DFT results

With r2SCAN, we obtain for rhombohedral Sc$_{4}$Pt$_{3}$Ag in R$\bar{3}$m a unit-cell parameter a of 4.680 Å and a c-axis lattice parameter of 22.97 Å.
Calculations on a Br atom occupying a Cl lattice site (Br$_{Cl}$) in cubic CsVCl$_{6}$ in F$\bar{4}$3m (on 1 of 24 sublattice sites) with r2SCAN yield a unit-cell parameter a of 10.20 Å, a mean dopant–nearest-neighbour distance of 2.439 Å and a ΔV$_{atom}$/V$_{atom}$ of 0.563 %.
With r2SCAN, we obtain for KInP in C2/m a unit-cell parameter a of 10.97 Å, a cell length b of 4.230 Å and a c-axis lattice parameter of 7.688 Å.
Calculations on V2MoCr in Fm-3m with r2SCAN yield a unit-cell parameter a of 5.963 Å.
With r2SCAN, we obtain for tetragonal MnBiO$_{4}$ in I4$_{1}$/amd a unit-cell parameter a of 7.243 Å, a c-axis lattice parameter of 6.387 Å, a mass density of 6.501 g/cm³, a ⟨d$_{NN}$⟩ of 1.810 Å and a minimum interatomic distance of 1.695 Å.
With r2SCAN, we obtain for triclinic Pb$_{4}$S$_{2}$SeTe in P$\bar{1}$ a unit-cell parameter a of 4.360 Å, a cell length b of 7.531 Å and a c-axis lattice parameter of 15.14 Å.
With PBEsol, we obtain for Ti2Fe3Pt4 in C2/m a unit-cell parameter a of 8.517 Å, a cell length b of 3.807 Å, a c-axis lattice parameter of 8.050 Å, a mass density of 13.96 g/cm³, a ⟨d$_{NN}$⟩ of 2.649 Å and a conventional unit-cell parameter β of 107.9 degrees.
With r2SCAN, we obtain for trigonal Pb$_{2}$Sn$_{4}$S$_{3}$Se$_{3}$ in P$\bar{3}$m1 a unit-cell parameter a of 4.214 Å and a c-axis lattice parameter of 20.66 Å.
With r2SCAN+D3(BJ), we obtain for Pt2Se3Te in Pm a unit-cell parameter a of 5.177 Å, a cell length b of 3.817 Å and a c-axis lattice parameter of 6.606 Å.
With PBEsol, we obtain for a Re atom occupying an Al lattice site (Re$_{Al}$) in L21 TiCo$_{2}$Al (on 1 of 8 sublattice sites) a unit-cell parameter a of 5.786 Å, an average nearest-neighbor distance at the 8-coordinate dopant site of 2.498 Å and a ΔV$_{atom}$/V$_{atom}$ of 1.278 %.
With r2SCAN, we obtain for a Cd atom occupying an In lattice site (Cd$_{In}$) in cubic In$_{3}$Te$_{4}$ in P$\bar{4}$3m (on 1 of 12 sublattice sites) a unit-cell parameter a of 6.422 Å, an average nearest-neighbor distance at the 4-coordinate dopant site of 2.858 Å and a ΔV$_{atom}$/V$_{atom}$ of -1.411 %.
With r2SCAN+D3(BJ), we obtain for In substituting for S in β-GaS in P63/mmc (1 in 16) a unit-cell parameter a of 3.553 Å, a c-axis lattice parameter of 16.62 Å, an average nearest-neighbor distance at the 3-coordinate dopant site of 3.168 Å and a ΔV$_{atom}$/V$_{atom}$ of 5.938 %.
Calculations on N substituting for S (site 3 of 3) in TeS in P1 (1 in 12) with PBEsol yield a unit-cell parameter a of 4.040 Å, a cell length b of 4.163 Å, a c-axis lattice parameter of 10.31 Å, a mean dopant–nearest-neighbour distance of 1.602 Å and a ΔV$_{atom}$/V$_{atom}$ of -2.583 %.
With HSE06, we obtain for a Te atom occupying a S lattice site (Te$_{S}$) (4-fold site) in trigonal AgAlS$_{2}$ in P3m1 (with 2.78% tellurium) a unit-cell parameter a of 3.536 Å, a c-axis lattice parameter of 6.880 Å, an average nearest-neighbor distance at the 4-coordinate dopant site of 2.616 Å and a ΔV$_{atom}$/V$_{atom}$ of 1.301 %.
With rev-vdW-DF2, we obtain for trigonal NbWSe$_{2}$Te$_{2}$ in P3m1 a unit-cell parameter a of 3.490 Å and a c-axis lattice parameter of 27.00 Å.
Calculations on orthorhombic Ta$_{3}$Ru$_{4}$Cu in Pmmm with r2SCAN yield a unit-cell parameter a of 3.230 Å, a cell length b of 4.309 Å and a c-axis lattice parameter of 8.631 Å.
When W3CoB3 (Cmcm) is measured, a = 3.173, b = 8.422, c = 10.728 Å (on the paper's own axes). Calculations on orthorhombic W$_{3}$CoB$_{3}$ in Cmcm with r2SCAN yield a unit-cell parameter a of 3.167 Å, a cell length b of 8.412 Å and a c-axis lattice parameter of 10.73 Å.
With r2SCAN, we obtain for a Pd atom occupying a Pt lattice site (Pd$_{Pt}$) in cubic IrPtGe in F$\bar{4}$3m (on 1 of 8 sublattice sites) a unit-cell parameter a of 5.768 Å, an average nearest-neighbor distance at the 4-coordinate dopant site of 2.495 Å and a ΔV$_{atom}$/V$_{atom}$ of -0.060 %.
Calculations on a Ge atom occupying a Si lattice site (Ge$_{Si}$) (4-fold site) in cubic Co$_{3}$Si$_{7}$ in Im$\bar{3}$m (with 7.14% germanium) with HSE06 yield a unit-cell parameter a of 7.895 Å, an average nearest-neighbor distance at the 4-coordinate dopant site of 2.367 Å and a ΔV$_{atom}$/V$_{atom}$ of 1.007 %.
Calculations on a Zn atom occupying an Au lattice site (Zn$_{Au}$) (next to 7 In and 1 Sb) in trigonal Au$_{3}$In$_{4}$Sb$_{2}$ in P3m1 (on 1 of 12 sublattice sites) with r2SCAN yield a unit-cell parameter a of 4.663 Å, a c-axis lattice parameter of 11.78 Å, an average nearest-neighbor distance at the 8-coordinate dopant site of 2.829 Å and a ΔV$_{atom}$/V$_{atom}$ of -0.201 %.
With r2SCAN, we obtain for monoclinic Hf$_{2}$CoNiGe$_{4}$ in Pm a unit-cell parameter a of 5.622 Å, a cell length b of 3.840 Å, a c-axis lattice parameter of 6.290 Å, a mass density of 10.33 g/cm³, a ⟨d$_{NN}$⟩ of 2.488 Å and a mean nearest-neighbour (NN) distance of germanium for a coordination number of 3 of 2.431 Å.
Calculations on a Pt atom occupying a Ni lattice site (Pt$_{Ni}$) in trigonal HfNi$_{2}$As$_{2}$ in P$\bar{3}$m1 (on 1 of 12 sublattice sites) with r2SCAN yield a unit-cell parameter a of 3.966 Å, a c-axis lattice parameter of 5.892 Å, an average nearest-neighbor distance at the 4-coordinate dopant site of 2.455 Å and a ΔV$_{atom}$/V$_{atom}$ of 1.464 %.
Calculations on tetragonal AlB$_{2}$N$_{3}$ in P$\bar{4}$m2 with r2SCAN yield a unit-cell parameter a of 2.710 Å and a c-axis lattice parameter of 11.87 Å.
Calculations on an I atom occupying a Se lattice site (I$_{Se}$) (3-fold site) in monoclinic Ga$_{5}$P$_{3}$Se$_{3}$ in Pm (on 1 of 9 sublattice sites) with r2SCAN yield a unit-cell parameter a of 3.892 Å, a cell length b of 11.65 Å, a c-axis lattice parameter of 5.561 Å, an average nearest-neighbor distance at the 3-coordinate dopant site of 2.779 Å and a ΔV$_{atom}$/V$_{atom}$ of 2.385 %.